DFT results

We ran r²SCAN+D3(BJ) on triclinic C6H11NO2 (#2) (+0.5% uniaxial strain along [010]) (remark: doubtful: a label or description may not fit the structure that was computed) and found that its electron effective mass m* is 2.38 mₑ.
In experiments on unstrained TaN (ε, hexagonal, P-62m), the band gap is 0 eV (a metal, no gap). We ran r²SCAN on hexagonal tantalum(III) nitride (TaN) (#194) (on the lattice of HfN) and found that its computed band gap E_g is 0.0 eV.
When monoclinic C5H10N2Te2 (#15) is calculated with HSE06+D3, the computed smallest valence-to-conduction band gap at the same k-point is 2.347 eV.
Experiment gives unstrained VPt3 (phase not stated) an ordered moment of 1 μB (for V, 1.7 K, atomically ordered). When D022 VPt3 (I4/mmm) (+2.4% biaxial strain in the (001) plane, other dimensions held) is calculated with r²SCAN, the N(E) within ~0.2 eV of E_F is 0.837 states/eV per atom, the ⟨v_F⟩ is 3.621 10⁵ m/s, the near-E_F spin polarization is 49.77 %, the maximum spin magnetic moment on a single atom is 1.449 μ_B, the E(ε) − E(0) is 27.90 meV atom⁻¹ and the mean biaxial stress (tension positive) is 11.80 GPa.
We ran MEAM (force field) on tetragonal Fe4Co5 (#139) (remark: without LO-TO splitting) and found that its highest Γ-point phonon frequency is 294 cm⁻¹.
We ran r²SCAN on Ir7Hg (Fm-3m) (-1.5% biaxial strain in the (111) plane, other dimensions held) and found that its N(E) within ~0.2 eV of E_F is 0.928 states/eV per atom, its E(ε) − E(0) is 17.30 meV atom⁻¹ and its mean biaxial stress (tension positive) is -12.89 GPa.
We ran r²SCAN on orthorhombic AgHgF5 (#71) and found that its ΔH_f is -1.3 eV per atom.
We ran PBEsol+DMFT on trigonal Ta2Cr3C2N3 (#156) (on the lattice of Ta2Mo3C2N3) and found that its computed band gap E_g is 0.0 eV.
When Cs2Ca2AsSb (P4mm) is calculated with r²SCAN, the single-crystal elastic constant C33 is 29.89 GPa, the single-crystal elastic constant C44 is 5.81 GPa, the Voigt-Reuss-Hill Poisson ratio ν_VRH is 0.278, the longitudinal wave velocity of the polycrystalline aggregate is 2.996 km/s, the polycrystalline transverse sound velocity is 1.661 km/s and the Debye temperature from elastic constants is 160.3 K.
We ran rSCAN on tetragonal TlAlPo2 (#140) and found that its ΔH_f is -0.4 eV per atom.
When rhombohedral BaNiCu2 (#160) is calculated with r²SCAN, the ΔH_f is 0.0 eV per atom.
We ran MACE-MPA-0 (machine-learned potential) on tetragonal Ba7GaBi2O2 (#139) (remark: without LO-TO splitting) and found that its highest Γ-point phonon frequency is 181 cm⁻¹.
We ran HISS on tetragonal Hf4TaN4 (#87) and found that its mean atomic volume is 12 Å^3/atom.
When orthorhombic MgTaO3 (#63) is calculated with PBEsol, the ΔH_f is -2.6 eV per atom.
When orthorhombic CrRhNi2 (#22) (+2.4% biaxial strain in the (001) plane, other dimensions held) is calculated with PBEsol (remark: doubtful: it relaxed to a cell whose proportions differ from the given one's by over 8%), the net magnetization is 0.0 μB per atom.
When orthorhombic Zr3Ga3Al2 (#47) (+1.5% biaxial strain in the (100) plane, other dimensions held) is calculated with HSE06, the computed band gap E_g is 0.0 eV.
We ran PET-OMat-S (machine-learned potential) on rhombohedral MgCd6Se5Te2 (#160) and found that its lowest optical phonon frequency at Γ (imaginary shown as negative) is 18.54 cm⁻¹.
When modified spinel zinc orthosilicate (-2.4% biaxial strain in the (100) plane) is calculated with PBEsol, the hole effective mass (harmonic mean over directions) is 1.169 mₑ, the E(ε) − E(0) is 11.45 meV atom⁻¹ and the mean biaxial stress (tension positive) is -7.605 GPa.
We ran HSE06 on cubic MoRu2Zn (#225) and found that its computed band gap E_g is 0.0 eV.
When unstrained Nb5Se4 (I4/m) is measured, the band gap is 0 eV (a metal, no gap). We ran WC on Nb5Se4 (I4/m) (+3% biaxial strain in the (110) plane) and found that its computed band gap E_g is 0.0 eV.
When MnGeS4 (C2/m) is calculated with HSE06, the net magnetization is 0.5 μB per atom.
We ran r²SCAN+D3(BJ) on hexagonal HfNbMo2S8 (#187) and found that its volumetric mass density is 5.185 g/cm3, its mean NN distance is 2.454 Å, its unit cell dimension a is 3.297 Å, its lattice parameter c is 24.49 Å and its average Hf-site bond length (6 nearest neighbors) is 2.492 Å.
We ran MACE-MPA-0 (machine-learned potential) on orthorhombic VCu2 (#63) and found that its ΔH_f is 0.1 eV per atom.
When trigonal Si3GeSn2 (#156) (-2% biaxial strain in the (0001) plane) is calculated with r²SCAN, the mean atomic volume is 24 Å^3/atom.